With r2SCAN+rVV10, we obtain for Br2 I2 Se3 in #2 an atomic volume of 35 A^3/atom.
With r2SCAN meta-GGA, we obtain for Be1 Ru1 Ti2 in #225 an atomic volume of 14 A^3/atom.
Calculations on alpha-gallium germanium telluride with DFT (PBE) yield an atomic volume of 31 A^3/atom.
Calculations on monoclinic barium carbonate in #11 with DFT (PBE) yield an atomic volume of 16 A^3/atom. Measurements on BaCO3 (Pnma) find a volume of 15.22 Å³/atom (diffraction).
With r2SCAN meta-GGA, we obtain for Bi1 Ga3 S6 in #146 an atomic volume of 25 A^3/atom.
Calculations on Be2 Cs2 O3 in #42 with r2SCAN+rVV10 yield an atomic volume of 20 A^3/atom.
Calculations on Ag3 Na1 O2 in #72 with DFT (PBE) yield an atomic volume of 17 A^3/atom. Experiment gives it a volume of 16.00 Å³/atom (diffraction).
Calculations on Ga2 Np1 in #191 with r2SCAN meta-GGA yield an atomic volume of 22 A^3/atom.
With r2SCAN+U, we obtain for F1 Mn1 O3 Ta1 in #7 an atomic volume of 12 A^3/atom.
With r2SCAN meta-GGA, we obtain for Cd2 Li1 Lu1 in #225 an atomic volume of 21 A^3/atom.
With r2SCAN+rVV10, we obtain for Mg1 Na2 S4 Sn1 in #10 an atomic volume of 20 A^3/atom.
Calculations on Ba3V2O8 in R-3m with r2SCANh yield an atomic volume of 16 A^3/atom. In the lab, it shows a volume of 15.70 Å³/atom (diffraction).
Calculations on Be1 Cs2 S2 in #72 with HSEsol yield an atomic volume of 29 A^3/atom.
Calculations on β-manganese(II) pyrovanadate in #12 with r2SCAN+U+rVV10 yield an atomic volume of 13 A^3/atom. When it is measured, the volume is 12.85 Å³/atom (diffraction).
Calculations on Fe1 O3 Sb1 in #46 with r2SCAN meta-GGA yield an atomic volume of 13 A^3/atom.
Calculations on scheelite calcium wolframate with r2SCAN meta-GGA yield an atomic volume of 13 A^3/atom. As measured, CaWO4 (I41/a) has a volume of 13.02 Å³/atom (298 K, diffraction).
Calculations on Co1 O3 V1 in #148 with r2SCAN+rVV10 yield an atomic volume of 10 A^3/atom.
With r2SCAN meta-GGA, we obtain for P1 S1 V1 in #31 an atomic volume of 17 A^3/atom.
With r2SCAN meta-GGA, we obtain for Be5 N3 Ni1 in #187 an atomic volume of 7 A^3/atom.
With DFT (PBE), we obtain for Pr1 Rb1 Se2 in #194 an atomic volume of 34 A^3/atom. As measured, Pr1 Rb1 Se2 (R-3m) has a volume of 32.34 Å³/atom (153 K, diffraction).
Calculations on C2 Mn1 N2 Ni1 in #166 with r2SCAN meta-GGA yield an atomic volume of 12 A^3/atom.
Calculations on Ca1 H3 Ni1 in #221 with DFT (PBEsol) yield an atomic volume of 8 A^3/atom. When it is measured, the volume is 8.96 Å³/atom (diffraction).
With r2SCAN+rVV10, we obtain for O3 Pb2 Rb2 in #199 an atomic volume of 23 A^3/atom.
With r2SCAN+rVV10, we obtain for Au1 Ba2 Bi1 in #225 an atomic volume of 35 A^3/atom.
With r2SCAN+rVV10, we obtain for Bi2 O1 Sr4 in #107 an atomic volume of 31 A^3/atom.
With r2SCAN meta-GGA, we obtain for AgCrZrS4 in Imma an atomic volume of 21 A^3/atom.
With r2SCAN+U, we obtain for CsFeO2 in Ima2 an atomic volume of 19 A^3/atom.
With r2SCAN meta-GGA, we obtain for Ba1 Ni1 S3 V1 in #63 (spin-restricted) an atomic volume of 19 A^3/atom.
Calculations on Gd2 Mg1 Mn1 O6 in #14 with DFT (PBE) yield an atomic volume of 11 A^3/atom.
Calculations on Cl5 Cu1 Rb3 in #15 with r2SCAN+rVV10 yield an atomic volume of 29 A^3/atom.
Calculations on B2 La1 Rh3 in #191 with DFT (PBE) yield an atomic volume of 14 A^3/atom. Experimentally, it has a volume of 13.63 Å³/atom (diffraction).
With HSE06 hybrid DFT, we obtain for NiAs-type manganous oxide an atomic volume of 11 A^3/atom. Experimentally, MnO (Fm-3m) has a volume of 10.96 Å³/atom (diffraction).